tetragonal platinum(II) sulfide by PBEsol on HSE06 bands + spin-orbit coupling -> electron mobility (directional average, 300 K) 387.3 cm2/V·s, basal-plane electron mobility at room temperature 262.4 cm2/V·s, c-axis electron mobility μn (300 K) 637.1 cm2/V·s
zinc germanium nitride (R3̄m), -2.4% biaxial strain in the (0001) plane by PBEsol on HSE06 bands + spin-orbit coupling -> electron mobility (directional average, 300 K) 255.8 cm2/V·s, average electron mobility μe parallel to the strain plane at room temperature 265.3 cm2/V·s, cross-plane electron mobility (normal to the strained plane, 300 K) 236.7 cm2/V·s, hole mobility μh at room temperature (averaged over directions) 57.85 cm2/V·s, μp (∥ strained plane, avg., 300 K) 69.09 cm2/V·s, hole mobility perpendicular to the strained plane at room temperature 35.38 cm2/V·s [lab value: ZnGeN2 (phase not stated): electron mobility = 17 cm²/(V s) (298 K, Hall mobility, highest among MOCVD films on sapphire, unintentional n-type 2e18-2e19 cm-3)]
rock-salt magnesium sulfide, -3% uniaxial strain along [110] by PBEsol on HSE06 bands + spin-orbit coupling -> electron mobility (directional average, 300 K) 143.6 cm2/V·s, μn (∥ stress, 300 K) 136.9 cm2/V·s, average electron mobility perpendicular to the stress at room temperature 146.9 cm2/V·s, hole mobility μh at room temperature (averaged over directions) 32.75 cm2/V·s, μh along the stress axis at room temperature 70.04 cm2/V·s, mean transverse hole mobility μh (⊥ loading axis, T = 300 K) 14.11 cm2/V·s
ScInN₂ (R3m) by PBEsol on HSE06 bands + spin-orbit coupling -> electron mobility (directional average, 300 K) 762.8 cm2/V·s, basal-plane electron mobility at room temperature 828.7 cm2/V·s, c-axis electron mobility μn (300 K) 631.1 cm2/V·s, μn (∥ stress, 300 K) 828.7 cm2/V·s, average electron mobility perpendicular to the stress at room temperature 729.9 cm2/V·s, hole mobility μh at room temperature (averaged over directions) 25.92 cm2/V·s
cubic sodium sulfide, +1% biaxial strain in the (001) plane by PBEsol on HSE06 bands + spin-orbit coupling -> electron mobility (directional average, 300 K) 81.26 cm2/V·s, average electron mobility μe parallel to the strain plane at room temperature 81.19 cm2/V·s, cross-plane electron mobility (normal to the strained plane, 300 K) 81.40 cm2/V·s
zinc-blende hafnium carbide (F4̄3m) by PBEsol on HSE06 bands + spin-orbit coupling -> electron mobility (directional average, 300 K) 333.6 cm2/V·s
germanium, at 0.5 GPa by PBEsol on HSE06 bands + spin-orbit coupling -> electron mobility (directional average, 300 K) 3223 cm2/V·s, hole mobility μh at room temperature (averaged over directions) 1863 cm2/V·s [lab value: Ge (Fd-3m) at ambient pressure: hole mobility = 1900 cm²/(V s) (295 K); Ge (cubic, Fd-3m) at ambient pressure: electron mobility = 3900 cm²/(V s) (300 K)]
gallium phosphide, -3% biaxial strain in the (111) plane by PBEsol on HSE06 bands + spin-orbit coupling -> electron mobility (directional average, 300 K) 211.4 cm2/V·s, average electron mobility μe parallel to the strain plane at room temperature 149.8 cm2/V·s, cross-plane electron mobility (normal to the strained plane, 300 K) 334.7 cm2/V·s, hole mobility μh at room temperature (averaged over directions) 394.0 cm2/V·s, μp (∥ strained plane, avg., 300 K) 512.4 cm2/V·s, hole mobility perpendicular to the strained plane at room temperature 157.3 cm2/V·s [lab value: unstrained GaP (F-43m): hole mobility = 135 cm²/(V s) (295 K, Hall mobility); unstrained GaP (zincblende, F-43m): electron mobility = 200 cm²/(V s) (300 K)]
AlBNAs (R3m), -2% biaxial strain in the (0001) plane by PBEsol on HSE06 bands + spin-orbit coupling -> electron mobility (directional average, 300 K) 411.6 cm2/V·s, average electron mobility μe parallel to the strain plane at room temperature 377.1 cm2/V·s, cross-plane electron mobility (normal to the strained plane, 300 K) 480.7 cm2/V·s
3C-SiC (F-43m), -1.6% uniaxial strain along [110] by PBEsol on HSE06 bands + spin-orbit coupling -> electron mobility (directional average, 300 K) 2357 cm2/V·s, μn (∥ stress, 300 K) 2014 cm2/V·s, average electron mobility perpendicular to the stress at room temperature 2528 cm2/V·s, hole mobility μh at room temperature (averaged over directions) 366.8 cm2/V·s, μh along the stress axis at room temperature 766.5 cm2/V·s, mean transverse hole mobility μh (⊥ loading axis, T = 300 K) 166.9 cm2/V·s [lab value: unstrained SiC (3C, F-43m): hole mobility = 0.004 m²/(V s) (300 K); unstrained SiC (F-43m): electron mobility = 800 cm²/(V s) (295 K, Hall mobility)]
rock-salt strontium selenide (Fm3̄m), -1.6% uniaxial strain along [110] by PBEsol on HSE06 bands + spin-orbit coupling -> electron mobility (directional average, 300 K) 55.21 cm2/V·s, μn (∥ stress, 300 K) 55.32 cm2/V·s, average electron mobility perpendicular to the stress at room temperature 55.15 cm2/V·s
GaBP₂ (P3m1) by PBEsol on HSE06 bands + spin-orbit coupling -> electron mobility (directional average, 300 K) 471.1 cm2/V·s, basal-plane electron mobility at room temperature 465.7 cm2/V·s, c-axis electron mobility μn (300 K) 481.9 cm2/V·s, average electron mobility μe parallel to the strain plane at room temperature 465.7 cm2/V·s, cross-plane electron mobility (normal to the strained plane, 300 K) 481.9 cm2/V·s, hole mobility μh at room temperature (averaged over directions) 634.3 cm2/V·s